DFT results

Task: estimate the DFT (r2SCAN) result for Y5MgRh4 (space group P4/mmm) (remark: metallic, and in good metals electrons carry most of the heat).
Answer: bulk over shear modulus 2.70, longitudinal sound speed 4.23 km/s, transverse sound speed 2.11 km/s, mean sound speed 2.37 km/s, Debye temperature 253 K and minimum lattice thermal conductivity 0.61 W/(m K)

Task: estimate the r2SCAN+rVV10 result for Sc2Te3 (scandium sesquitelluride) (space group P-31c, No. 163).
Answer: bulk over shear modulus 1.49, longitudinal sound speed 3.90 km/s, transverse sound speed 2.32 km/s, mean sound speed 2.57 km/s, Debye temperature 246 K and minimum lattice thermal conductivity 0.49 W/(m K)

Q: What does DFT (r2SCAN) give for Y2AlSe (space group Cmcm, No. 63) (remark: metallic, and in good metals electrons carry most of the heat)?
A: The bulk over shear modulus is 1.61, the longitudinal sound speed is 5.31 km/s, the transverse sound speed is 3.09 km/s, the mean sound speed is 3.43 km/s, the Debye temperature is 351 K and the minimum lattice thermal conductivity is 0.76 W/(m K).

Task: estimate the DFT (r2SCAN) result for PuNi3-type ThFe3 (remark: metallic, and in good metals electrons carry most of the heat).
Answer: bulk over shear modulus 2.29, longitudinal sound speed 4.10 km/s, transverse sound speed 2.15 km/s, mean sound speed 2.41 km/s, Debye temperature 282 K and minimum lattice thermal conductivity 0.73 W/(m K)

Task: estimate the r2SCAN+U result for BaCrSi4O10 (space group P4/ncc, No. 130).
Answer: bulk over shear modulus 2.90, longitudinal sound speed 6.33 km/s, transverse sound speed 3.08 km/s, mean sound speed 3.46 km/s, Debye temperature 423 K and minimum lattice thermal conductivity 1.2 W/(m K)

Task: estimate the DFT (r2SCAN) result for Sc2Hf2N3 (space group C2/m) (remark: metallic, and in good metals electrons carry most of the heat).
Answer: bulk over shear modulus 1.45, longitudinal sound speed 6.45 km/s, transverse sound speed 3.87 km/s, mean sound speed 4.28 km/s, Debye temperature 539 K and minimum lattice thermal conductivity 1.4 W/(m K)

Task: estimate the DFT (r2SCAN) result for LaYW2C3 (space group Cm, No. 8) (remark: metallic, and in good metals electrons carry most of the heat).
Answer: bulk over shear modulus 1.66, longitudinal sound speed 5.47 km/s, transverse sound speed 3.16 km/s, mean sound speed 3.51 km/s, Debye temperature 417 K and minimum lattice thermal conductivity 1.0 W/(m K)

Q: What does DFT (r2SCAN) give for TaIrZn (space group P-62m, No. 189) (remark: metallic, and in good metals electrons carry most of the heat)?
A: The bulk over shear modulus is 2.90, the longitudinal sound speed is 4.62 km/s, the transverse sound speed is 2.25 km/s, the mean sound speed is 2.52 km/s, the Debye temperature is 303 K and the minimum lattice thermal conductivity is 0.83 W/(m K).

Experiment gives Ti (P63/mmc) a transverse speed of sound of 3.1 km/s (iodide titanium crystal bar) and a mean speed of sound of 3.539 km/s (polycrystal, 298 K, Debye average of ultrasonic velocities). Experiment gives Ti (hcp, P63/mmc) a longitudinal speed of sound of 6021 m/s (polycrystal). Experiment gives Ti (α, A3, P63/mmc) a Debye temperature of 415 K.
Task: estimate the DFT (r2SCAN) result for Ti (titanium) (space group Fmmm, No. 69) (remark: metallic, and in good metals electrons carry most of the heat).
Answer: bulk over shear modulus 3.88, longitudinal sound speed 5.32 km/s, transverse sound speed 2.33 km/s, mean sound speed 2.63 km/s, Debye temperature 301 K and minimum lattice thermal conductivity 0.82 W/(m K)

Q: What does DFT (r2SCAN) give for Sr2YZrO6 (space group P21/c) (remark: metallic, and in good metals electrons carry most of the heat)?
A: The bulk over shear modulus is 2.17, the longitudinal sound speed is 6.37 km/s, the transverse sound speed is 3.40 km/s, the mean sound speed is 3.80 km/s, the Debye temperature is 461 K and the minimum lattice thermal conductivity is 1.2 W/(m K).

Q: What does DFT (r2SCAN) give for Na2BeB2O5 (space group C2/c)?
A: The bulk over shear modulus is 1.88, the longitudinal sound speed is 6.55 km/s, the transverse sound speed is 3.65 km/s, the mean sound speed is 4.07 km/s, the Debye temperature is 557 K and the minimum lattice thermal conductivity is 1.6 W/(m K).

Q: What does r2SCAN+rVV10 give for CrMo2Se2S4 (space group R3m, No. 160)?
A: The bulk over shear modulus is 1.55, the longitudinal sound speed is 4.26 km/s, the transverse sound speed is 2.51 km/s, the mean sound speed is 2.78 km/s, the Debye temperature is 312 K and the minimum lattice thermal conductivity is 0.73 W/(m K).

Q: What does r2SCAN+rVV10 give for SrNiSb (space group C2/m, No. 12) (remark: metallic, and in good metals electrons carry most of the heat)?
A: The bulk over shear modulus is 2.31, the longitudinal sound speed is 3.68 km/s, the transverse sound speed is 1.93 km/s, the mean sound speed is 2.16 km/s, the Debye temperature is 219 K and the minimum lattice thermal conductivity is 0.49 W/(m K).

Task: estimate the DFT (r2SCAN) result for TiSi2O6 (space group C2/c, No. 15).
Answer: bulk over shear modulus 1.60, longitudinal sound speed 8.13 km/s, transverse sound speed 4.75 km/s, mean sound speed 5.27 km/s, Debye temperature 692 K and minimum lattice thermal conductivity 1.9 W/(m K)

Task: estimate the DFT (r2SCAN) result for Sc(H2PO4)3 (scandium dihydrogen phosphate) (space group R3c, No. 161).
Answer: bulk over shear modulus 1.96, longitudinal sound speed 6.32 km/s, transverse sound speed 3.48 km/s, mean sound speed 3.88 km/s, Debye temperature 508 K and minimum lattice thermal conductivity 1.4 W/(m K)

Q: What does DFT (r2SCAN) give for ZnP4O11 (zinc ultraphosphate) (space group P-1, No. 2)?
A: The bulk over shear modulus is 1.09, the longitudinal sound speed is 5.14 km/s, the transverse sound speed is 3.30 km/s, the mean sound speed is 3.63 km/s, the Debye temperature is 466 K and the minimum lattice thermal conductivity is 1.2 W/(m K).

Task: estimate the DFT (r2SCAN) result for MoIr2Al8 (space group Immm) (remark: metallic, and in good metals electrons carry most of the heat).
Answer: bulk over shear modulus 1.55, longitudinal sound speed 6.54 km/s, transverse sound speed 3.86 km/s, mean sound speed 4.27 km/s, Debye temperature 515 K and minimum lattice thermal conductivity 1.3 W/(m K)

Task: estimate the DFT (r2SCAN) result for Zn2GeF6 (space group P-31m, No. 162).
Answer: bulk over shear modulus 3.24, longitudinal sound speed 5.14 km/s, transverse sound speed 2.40 km/s, mean sound speed 2.70 km/s, Debye temperature 344 K and minimum lattice thermal conductivity 1.0 W/(m K)

Q: What does DFT (r2SCAN) give for Mo4Co2C (space group Fd-3m) (remark: metallic, and in good metals electrons carry most of the heat)?
A: The bulk over shear modulus is 2.11, the longitudinal sound speed is 6.96 km/s, the transverse sound speed is 3.75 km/s, the mean sound speed is 4.19 km/s, the Debye temperature is 535 K and the minimum lattice thermal conductivity is 1.5 W/(m K).

Task: estimate the DFT (r2SCAN) result for ordered Sr0.5Ca2.5Mg (space group Immm, No. 71) (remark: metallic, and in good metals electrons carry most of the heat).
Answer: bulk over shear modulus 2.05, longitudinal sound speed 4.19 km/s, transverse sound speed 2.28 km/s, mean sound speed 2.54 km/s, Debye temperature 222 K and minimum lattice thermal conductivity 0.42 W/(m K)

Task: estimate the DFT (r2SCAN) result for Co2PdSe4 (space group Fd-3m, No. 227) (remark: metallic, and in good metals electrons carry most of the heat).
Answer: bulk over shear modulus 3.93, longitudinal sound speed 4.52 km/s, transverse sound speed 1.97 km/s, mean sound speed 2.22 km/s, Debye temperature 252 K and minimum lattice thermal conductivity 0.68 W/(m K)

Q: What does DFT (r2SCAN) give for Ba2ScSbO6 (space group Fm-3m, No. 225)?
A: The bulk over shear modulus is 1.53, the longitudinal sound speed is 6.70 km/s, the transverse sound speed is 3.96 km/s, the mean sound speed is 4.38 km/s, the Debye temperature is 543 K and the minimum lattice thermal conductivity is 1.4 W/(m K).

Q: What does DFT (r2SCAN) give for ErFe4Ge2 (space group Pnnm, No. 58) (remark: metallic, and in good metals electrons carry most of the heat)?
A: The bulk over shear modulus is 1.87, the longitudinal sound speed is 4.98 km/s, the transverse sound speed is 2.78 km/s, the mean sound speed is 3.10 km/s, the Debye temperature is 375 K and the minimum lattice thermal conductivity is 0.97 W/(m K).

Task: estimate the DFT (r2SCAN) result for MnPt3 (space group Cmmm, No. 65) (remark: metallic, and in good metals electrons carry most of the heat).
Answer: bulk over shear modulus 2.78, longitudinal sound speed 4.35 km/s, transverse sound speed 2.15 km/s, mean sound speed 2.41 km/s, Debye temperature 291 K and minimum lattice thermal conductivity 0.79 W/(m K)